Calculated properties

Co2AlSi in Fm-3m, spins alternating (111) planes by GGA-PBEsol → net spin moment 0.0 μ_B/atom
Ag₂CoSnS₄ in I4̄, no. 82, (001) plane strained biaxially by +1% by GGA-PBEsol → net spin moment 0.0 μ_B/atom
ZrCrP in Pnma by GGA-PBEsol → net spin moment 0.0 μ_B/atom
Co₇Ru in I4/mmm, no. 139 by r²SCAN → net spin moment 1.9 μ_B/atom
VAu₅Ag₂ in I4/mmm, no. 139 by r²SCAN → net spin moment 0.3 μ_B/atom
Ti₂Si₂O₇ in C2/m, no. 12, using the Sc₂Si₂O₇ cell parameters by MVS → net spin moment 0.2 μ_B/atom
hcp elemental iron in P6₃/mmc, no. 194, all spins aligned parallel by GGA-PBEsol → net spin moment 0.0 μ_B/atom [expt.: Fe (Im-3m): saturation moment per atom 2.21 μB (total moment, spin plus orbital)]
L10 iron platinum in P4/mmm, no. 123, +4.5% shear deformation between [110] and [001] by r2SCAN+SOC → net spin moment 1.8 μ_B/atom [expt.: unstrained FePt (P4/mmm): net moment 1.7 μB/atom]